Simulation summary

Formula; Symmetry; System; Theory; Atomic volume [A^3/atom]; expt.
B4P2AsSb; P-4m2; -1.5% uniaxial strain along [001]; GGA-PBEsol; 13.4; -
GeIn₄S₂Sn; #82; -; PET-OMAD-S+D3(BJ) (machine-learned potential); 28.1; -
ordered Sn₀.₄Si₀.₅Ge₀.₁; #44; -; SevenNet-l3i5 (machine-learned potential); 26.3; -
HgS; #5; -; r²SCAN+D3(BJ); 24.1; HgS (F-43m): volume 25.05 Å³/atom (diffraction)
ZnCN2; R-3m; -; r²SCAN; 10.6; ZnCN2 (I-42d): volume 13.16 Å³/atom (293 K, diffraction)
MnCuAl2; P4/mmm; -; LDA; 12.3; -
ordered Hf₀.₅Zr₁.₅Zn; #99; -; GGA-PBEsol; 19.5; -
CaAuZn2Si; I4mm; -; HSE; 19.1; -